Computed values

LDA (VWN) run on GeHf3O8 [Immm] finished: calculated bandgap energy = 2.12 eV
rSCAN run on iron palladium [Pm-3m] (remark: not the ground state) finished: D(E) averaged from about 0.2 eV below to about 0.2 eV above EF = 1.078 states/eV per atom, Fermi velocity averaged over the Fermi surface = 3.323 10⁵ m/s, electron spin polarization in an energy window around EF = -75.89 %, highest spin moment of any atom = 3.262 Bohr magnetons [experiment: FePd (CuAuI type, P4/mmm): ordered moment 2.85 μB (for Fe)]
r²SCAN run on marcasite-type OsP2 [Pnnm], +2% uniaxial strain along [100], other dimensions held finished: softest optical mode frequency at q = 0 (negative if unstable) = 151.3 cm⁻¹
rev-vdW-DF2 run on scandium nitride [P63/mmc] finished: mean atomic volume = 11.7 Å3/atom [experiment: ScN (Fm-3m): volume 11.46 Å³/atom (diffraction)]
PET-MAD-S 1.6 (machine-learned potential) run on Ta2N2PCl [Pc], -1% isotropic strain within the (010) plane finished: total energy per atom referenced to zero strain = 2.565 meV per atom, mean in-plane normal stress in the tension-positive convention = -2.961 GPa
SevenNet-l3i5 (machine-learned potential) run on Sn4S7Te [R3m], -1% biaxial strain in the (0001) plane finished: mean atomic volume = 25.4 Å3/atom
PBE+rVV10L run on TiMoCo4 [F-43m] (remark: doubtful: it includes the strain energy of another functional's geometry) finished: formation enthalpy = -0.11 eV/atom
GGA-PBE run on CsCl-type NiMn finished: D(E) averaged from about 0.2 eV below to about 0.2 eV above EF = 0.744 states/eV per atom, Fermi velocity averaged over the Fermi surface = 3.629 10⁵ m/s, electron spin polarization in an energy window around EF = -58.10 %, highest spin moment of any atom = 3.472 Bohr magnetons
r²SCAN run on Y4HfZrO10 [Amm2], +2.25% isotropic strain within the (100) plane finished: hole eff. mass (directional harmonic avg.) = 1.787 m₀
DFT-LDA run on NiZnSn2 [P-3m1], external pressure of 5 GPa (remark: without LO-TO splitting) finished: highest Γ-point phonon frequency = 269 cm⁻¹
revPBE run on Nb3AlC2 [P63/mmc] finished: calculated bandgap energy = 0.00 eV
GGA-PBE run on BaAu2Se2 [I4/mmm] finished: formation enthalpy = -0.67 eV/atom
GGA-PBE run on Pb5SnSe6 [P2/m], -0.8% biaxial strain in the (010) plane finished: total energy per atom referenced to zero strain = 1.064 meV per atom, mean in-plane normal stress in the tension-positive convention = -0.723 GPa
r2SCAN+rVV10 run on SnSiGe8C2 [Cm] finished: calculated bandgap energy = 0.00 eV
MACE-MPA-0 (machine-learned potential) run on KLaSn2O6 [P4/mmm] finished: softest optical mode frequency at q = 0 (negative if unstable) = 48.58 cm⁻¹
GGA-PBE run on Ge2CO6 [C222] finished: density = 3.450 g/cm³, average nearest-neighbour interatomic distance = 1.559 Å, lattice constant a = 5.085 Å, cell parameter along the b axis = 8.631 Å, unit-cell edge length c = 5.554 Å
HSE run on GST124, 2D sheet, biaxial in-plane strain ε = +2% (remark: doubtful) finished: valence band maximum below the vacuum level = 4.95 eV
DFT-LDA run on ZrSSe [P-6m2] (remark: doubtful) finished: D(E) averaged from about 0.2 eV below to about 0.2 eV above EF = 0.281 states/eV per atom
GGA-PBE run on Cd2ZnF6 [Immm], external pressure of 3 GPa finished: calculated Eg (direct) = 3.294 eV
GGA-PBEsol run on tantalum ditelluride, 2D sheet finished: D(E) averaged from about 0.2 eV below to about 0.2 eV above EF = 1.020 states/eV per atom
HSE06@PBE run on orthorhombic Ca2Si [Pnma], -2% uniaxial strain along [010] finished: calculated bandgap energy = 0.83 eV [experiment: unstrained Ca2Si (Pnma): band gap 0.9 eV (298 K)]
GGA-PBE run on GeSi3 [P3m1], +2.4% biaxial strain in the (0001) plane finished: mean atomic volume = 22.1 Å3/atom
optB88-vdW run on InGaSe2 [P3m1], -0.75% isotropic strain within the (0001) plane finished: hole eff. mass (directional harmonic avg.) = 0.239 m₀
r²SCAN run on cadmium fluoride, 2D sheet, uniaxial strain of +3.2% parallel to the shortest primitive vector (remark: without LO-TO splitting) finished: highest Γ-point phonon frequency = 325 cm⁻¹